Computed values

formula, space group, method, result, expt.
CIF3 (trifluoroiodomethane), Cmce, HSE06, theoretical least direct gap 4.74 eV, -
ordered Hg0.5Cd0.5Se, P-4m2, HSE06, theoretical least direct gap 0.64 eV; theoretical band gap with spin-orbit coupling 0.52 eV, -
gamma-aluminum hydride, -, HSE06, theoretical least direct gap 4.53 eV; density 1.31 g/cm³; energy above competing phases 13 meV/atom, "AlH3 (R-3c): optical gap = 3.72 eV (powder, UV-vis diffuse reflectance absorption edge); AlH3 (α, R-3c): density = 1.477 g/cm³"
CaSeO4, I41/a, HSE06, theoretical least direct gap 5.39 eV, -
CaTi(BO3)2, R-3, HSE06, theoretical least direct gap 4.97 eV; density 3.26 g/cm³; energy above competing phases 16 meV/atom, -
ordered MgTe0.25Se0.75, P-43m, HSE06, theoretical least direct gap 3.02 eV; theoretical band gap with spin-orbit coupling 2.81 eV, -
RuC4O4, Ibam, HSE06, theoretical least direct gap 3.14 eV; theoretical band gap with spin-orbit coupling 3.11 eV, -
GeSi2S6, C2/c, r²SCANh, theoretical least direct gap 2.72 eV; theoretical band gap with spin-orbit coupling 2.72 eV; density 2.60 g/cm³; energy above competing phases 68 meV/atom, -
Cl15CoZr6, Im-3m, HSE06, theoretical least direct gap 1.82 eV; theoretical band gap with spin-orbit coupling 1.79 eV, -
Al2Mg2Se3Te2, P-3m1, HSE06, theoretical least direct gap 2.97 eV, -